orthorhombic Nb-Ni compound Nb₅Ni in Cmmm, at 5 GPa / DFT-r2SCAN / length of lattice vector a: 4.528 Å / length of lattice vector b: 13.21 Å / lattice constant c: 3.275 Å / calculated density: 8.870 g/cm^3 / mean nearest-neighbor separation: 2.700 Å / distance from nickel to the closest atom in its first coordination shell: 2.698 Å
monoclinic SbNS₂F₆ in C2/m, at 1 GPa / r2SCAN+D3(BJ) / length of lattice vector a: 9.475 Å / length of lattice vector b: 6.303 Å / lattice constant c: 5.203 Å / calculated density: 3.355 g/cm^3 / mean nearest-neighbor separation: 1.772 Å / distance from fluorine to the closest atom in its first coordination shell: 1.891 Å [measured: SbNS2F6 (C2/m): a = 9.74, b = 6.644, c = 5.334 Å (single crystal, 183.2 K, single-crystal X-ray diffraction, on the paper's own axes)]